First-principles data

| Formula | Symmetry | Case | Theory | Remark | Result | experiment |
|---|---|---|---|---|---|---|
| Sr8Ni4O15 | P-4m2, tetragonal | - | DFT-r2SCAN | the magnetic order is undecided | largest atomic moment 0.58 μB; magnetisation 0.00 T; size of the spin polarisation at Fermi level 0.00 %; lead of parallel spins over the best other order 0.0 meV per magnetic atom | - |
| V2O5 | Imm2, orthorhombic | element: Li | DFT-r2SCAN | - | mean binding energy of Li in the voids 3.03 eV; mean voltage on filling with Li 3.03 V; swelling on filling with Li 16.2 %; Li atoms taken up per formula unit 1; energy above rivals once filled with Li 57 meV per atom | - |
| Zr4TaB2 | Pmmn | - | DFT-r2SCAN | - | net moment 0.00 μB/atom | - |
| CrNb21O17 | P4/mmm, tetragonal | - | DFT-r2SCAN | - | volume 13.2 Å³/atom | - |
| Ca2SiO4 | I-42d, tetragonal | - | DFT-r2SCAN | - | density 2.86 g/cm³; energy above competing phases 57 meV/atom; cohesive energy 6.16 eV/atom | Ca2SiO4 (phase not stated): density 3.27 g/cm³ (monoclinic) |
| Y8MnFe4Sc2GaO24 | Cc, monoclinic | - | DFT-r2SCAN | - | net moment 0.00 μB/atom | - |
| BaY2WTe6 | P21/m | - | DFT-r2SCAN | - | density 5.71 g/cm³; energy above competing phases 76 meV/atom; cohesive energy 4.44 eV/atom; states at Fermi level 0.11 per eV per atom | - |
| Ag3InGeO5 | P-1, triclinic | - | DFT-r2SCAN | - | net moment 0.00 μB/atom | - |
| Hf6V2Ge | P-6m2, hexagonal | - | DFT-r2SCAN | - | volume 20.0 Å³/atom | - |
| Ta2WMn5Al | Imma, orthorhombic | - | DFT-r2SCAN | - | density 11.26 g/cm³; energy above competing phases 43 meV/atom; cohesive energy 4.95 eV/atom; states at Fermi level 0.79 per eV per atom | - |
| V5O6 | P-1, triclinic | element: Li | the filling of voids (a learned potential's choice of filling) | - | Li atoms taken up per formula unit 1 | - |
| CrPS4 | C2/m, monoclinic | - | DFT-HSE06 | - | calculated least direct gap 2.21 eV | optical gap 1.4 eV (optical absorption edge) |